Simulation summary

Within HSE, chalcopyrite CuGaS2 in I-42d (-1.2% biaxial strain in the (110) plane) is found to have a volume of 18.6 Å³/atom. In the lab, unstrained CuGaS2 (I-42d) shows a volume of 18.72 Å³/atom (diffraction).
Within r²SCAN, Au3I2ClBr6 in #12 is found to have a volume of 31.7 Å³/atom.